Er2V2Ti2Si5 (Ibam) | PBE | formation energy from the elements -0.55 eV/atom
YVO3 (Pnma), started as Pnma | PBEsol | DOS near EF (about ±0.4 eV) 0.477 states/eV per atom | spin polarization around the Fermi energy 97.20 % | maximum local spin moment 1.769 μ_B; vs observed: ordered moment 1.6 μB (distorted perovskite, below 71 K, for V, neutron scattering)
zinc blende CuBr | PET-OMat-S (machine-learned potential) | bulk modulus B 45 GPa; vs observed: bulk modulus 36.6 GPa (powder, high-pressure neutron diffraction)
WO3 (Cmcm), +4.5% shear strain between [001] and [100] | PBE | lowest ω_opt(Γ) (< 0 if imaginary) 64.12 cm-1
ZnBiF6 (R-3), -1.2% uniaxial strain along [0001] | PBE | DOS near EF (about ±0.2 eV) 0.265 states/eV per atom | strain energy 0.228 meV atom⁻¹ | uniaxial stress σ (positive in tension) -0.386 GPa
BaCaTiNbO6 (P4mm), at 5 GPa | PBE | unit cell dimension a 3.986 Å | lattice parameter c 7.964 Å | density 5.436 g/cm3 | average nearest-neighbor distance ⟨dNN⟩ 2.118 Å | minimum first-shell distance around Ba 2.819 Å | longest Ba–neighbour distance in the first coordination sphere 2.899 Å
LiAgO (I4/mmm), started as I-4m2 | PBEsol (remark: doubtful: it includes the strain energy of another functional's geometry) | formation energy from the elements -1.05 eV/atom
Sc3InAl2N6 (Cm), -1.5% biaxial strain in the (001) plane | PBE | theoretical direct gap Eg,dir 1.218 eV
NiCuAl (P3m1) | MACE-MPA-0 (machine-learned potential) | formation energy from the elements -0.16 eV/atom
Zn2As2O7 (C2/m) | PBE | theoretical Eg 1.64 eV
ordered Mg0.5Zn0.5O (Pmc21), -2% uniaxial strain along [100] | PET-OMat-S+D3(BJ) (machine-learned potential) (remark: without LO-TO splitting) | highest-frequency Γ mode without LO–TO splitting 556 cm-1
antifluorite K2O (Fm-3m) | TASK (remark: doubtful) | harmonic mean of the directional hole effective masses 6.670 m₀
YTaO4 (P-4m2) | AM05 | theoretical Eg 2.34 eV; vs observed: YTaO4 (phase not stated): optical gap 5.1 eV (undoped, absorption and luminescence spectra)
ordered In0.5Ga0.25Al0.25As0.5P0.5 (Pmm2), +1.5% shear strain between [100] and [010] | PBE+D3(BJ) | harmonic mean of the directional hole effective masses 0.183 m₀
MoPN3 (Amm2) | PET-OMAD-S (machine-learned potential) (remark: without LO-TO splitting) | highest-frequency Γ mode without LO–TO splitting 1035 cm-1
Sb2SeTe2, sheet | HSE06 | theoretical Eg 1.10 eV
ordered LiTa0.5Nb0.5S3 (R3) | PBE | harmonic mean of the directional hole effective masses 0.738 m₀
trigonal Te (P3221), +0.8% uniaxial strain along [1-100] | r²SCAN+D3(BJ) | strain energy -0.005 meV atom⁻¹ | uniaxial stress σ (positive in tension) 0.154 GPa
K3BiV2O8 (P-3m1) | PBE+U | formation energy from the elements -2.29 eV/atom
In6P5As (C222), -2.4% biaxial strain in the (001) plane | GFN1-xTB (tight binding) | lowest ω_opt(Γ) (< 0 if imaginary) 39.62 cm-1
Zr6MnTe2 (P-62m), +3% biaxial strain in the (10-10) plane | r2SCAN | DOS near EF (about ±0.2 eV) 0.611 states/eV per atom | spin polarization around the Fermi energy -10.20 % | maximum local spin moment 2.779 μ_B
CoMg2 (P-3m1) | SCAN (remark: doubtful: it includes the strain energy of another functional's geometry) | formation energy from the elements 0.14 eV/atom
In2AlP2Sb (Imm2), +1% uniaxial strain along [001] | PBE0@PBE | theoretical Eg 1.55 eV
ordered ZnS0.5Se0.5 (P3m1), -1.6% biaxial strain in the (0001) plane | PET-OMat-S (machine-learned potential) | strain energy 4.643 meV atom⁻¹ | mean in-plane stress (negative in compression) -2.167 GPa